Compound	Symmetry	System	Functional	Remark	Result	expt.
Mg3Sb2	P-3m1	-	BEEF-vdW	-	enthalpy of formation -0.3 eV atom⁻¹	formation enthalpy -68 kcal/mol
Mg₂Cu	#70	-	PBE0	-	unit-cell parameter a 5.278 Å; length of lattice vector b 9.064 Å; lattice constant c 18.279 Å	a = 5.284, b = 9.07, c = 18.25 Å (diffraction, on the paper's own axes)
Na₆Si₃OS₈	#14	on the r2SCAN structure	mBJ	-	theoretical minimum direct band gap 4.75 eV	-
L12 ZrRh3	Pm-3m	-	r2SCANh	-	aggregate shear modulus 132 GPa; aggregate Young's modulus 335 GPa; orientation-averaged Poisson's ratio 0.267; elastic constant C11 370 GPa; elastic constant C12 174 GPa; elastic constant C13 174 GPa	-
fluorite-type SrCl₂	-	-	r2SCAN+D4	-	zone-centre transverse optical phonon frequency 144 cm^-1	zone-centre TO phonon 141 cm⁻¹ (fluorite, F1u mode, infrared)
Cr3Si-type Nb₃Al	-	-	r2SCAN+D3	-	spin moment of niobium 0.00 μ_B	-
Rb3Ta2AsS11	Cc	-	rVV10	-	cell volume per atom 26 Å^3/atom	volume 25.67 Å³/atom (100 K, diffraction)
LiGaO₂	#33	-	r2SCAN	-	unit-cell parameter a 5.394 Å; length of lattice vector b 6.350 Å; lattice constant c 5.007 Å	a = 5.406, c = 5.013 Å (on the paper's own axes)
Lu	P63/mmc	-	BEEF-vdW	-	unit-cell parameter a 3.516 Å; lattice constant c 5.476 Å	a = 3.505, c = 5.553 Å (hexagonal)
Ti₂AlC MAX phase	-	-	r2SCAN+D4	-	longitudinal wave velocity v_l 8.83 km s⁻¹; transverse sound velocity 5.56 km s⁻¹; Debye temperature θ_D 760 K	longitudinal speed of sound 8.59 km/s (polycrystal, resonant ultrasound spectroscopy), transverse speed of sound 5.423 km/s (polycrystal, resonant ultrasound spectroscopy), Debye temperature 732 K (211 MAX phase, from elastic constants)
Ba3GeS5	Pnma	on the r2SCAN+rVV10 structure	an optimally tuned hybrid with spin-orbit coupling	-	theoretical bandgap 3.9 eV	band gap 3.0 eV (orthorhombic, single crystal)
cubic InAs	#216	-	MS2	-	elastic constant C33 79.4 GPa; elastic constant C44 36.8 GPa; elastic constant C66 36.8 GPa	C44 39.6 GPa (single crystal, 300 K)
Ti₂AlN	#194	-	HSE06	-	aggregate shear modulus 136 GPa; aggregate Young's modulus 325 GPa; orientation-averaged Poisson's ratio 0.193; elastic constant C11 362 GPa; elastic constant C12 75.7 GPa; elastic constant C13 97.5 GPa	shear modulus 120 GPa (211 MAX phase), Young's modulus 285 GPa (211 MAX phase), Poisson's ratio 0.18 (MAX phase, hexagonal)
Ru2MnGe	Fm-3m	-	optB86b-vdW	-	unit-cell parameter a 5.964 Å	a = 5.985 Å (L21, 298 K)
Heusler Ni₂TiGa	#225	-	RPBE	-	magnetic moment per atom 0.0 Bohr magnetons per atom	-
perovskite RbCoF₃	-	-	RPBE	-	cell volume per atom 16 Å^3/atom	-
skutterudite LaRu₄P₁₂	-	-	PBE+D3	-	aggregate shear modulus 105 GPa; aggregate Young's modulus 263 GPa; orientation-averaged Poisson's ratio 0.253; elastic constant C11 313 GPa; elastic constant C12 109 GPa; elastic constant C13 109 GPa	-
β-MgMoO4	C2/m	-	BEEF-vdW, with its ensemble's spread	-	enthalpy of formation -2.4 eV atom⁻¹	formation enthalpy -1400.4 kJ/mol (monoclinic, 298 K)
cubic BAs	-	-	B3LYP	-	theoretical bandgap 2.5 eV	band gap 1.82 eV (zincblende)
Cs2HfF6	P-3m1	-	r2SCAN	the highest of several in any direction	ν_LO(Γ) 532 cm^-1	-
Be₄Si₂O₇(OH)₂	#36	-	PBE	-	enthalpy of formation -2.5 eV atom⁻¹	-
CoPS₃	#12	-	PBE0	in its own antiferromagnetic order	magnetic moment per atom 0.0 Bohr magnetons per atom	-
Mn5Si3-type Zr₅Si₃	-	-	LAK	-	enthalpy of formation -0.8 eV atom⁻¹	formation enthalpy -147 kcal/mol (hexagonal)
hcp Tm	#194	-	PBE+D3	-	bulk elastic modulus 48 GPa	bulk modulus 45 GPa (293 K, adiabatic)
CeCoIn5	P4/mmm	-	HSE06+D3	-	unit-cell parameter a 4.594 Å; lattice constant c 7.418 Å	a = 4.601, c = 7.54 Å (diffraction)
grossular (Ca₃Al₂Si₃O₁₂)	-	-	HSE06	-	enthalpy of formation -3.1 eV atom⁻¹	formation enthalpy -6624.9 kJ/mol, or -3.4331 eV/atom (grossular, 298 K)
Tl₂CeP₂S₇	#14	-	r2SCAN+D4	-	magnetic moment per atom 0.1 Bohr magnetons per atom	-
FeBr2	P-3m1	-	HSE06	-	enthalpy of formation -1.0 eV atom⁻¹	formation enthalpy -246 kJ/mol (at 298 K, from enthalpies of reaction)
BaGa₂Si₂O₈	#15	-	B3LYP	of the electrons alone, at long wavelengths	refractive index (RI) 1.61; n_max − n_min 0.0140	-
3R-CuAlO₂	-	-	RPBE	-	cell volume per atom 11 Å^3/atom	volume 10.04 Å³/atom (diffraction)
half-Heusler HfCoSb	-	-	optB88-vdW	-	elastic constant C33 272 GPa; elastic constant C44 70.8 GPa; elastic constant C66 70.8 GPa	-
cubic EuF₂	-	-	HSEsol	-	static k value 8	static permittivity 7.7 (298 K, at 1-300 kHz)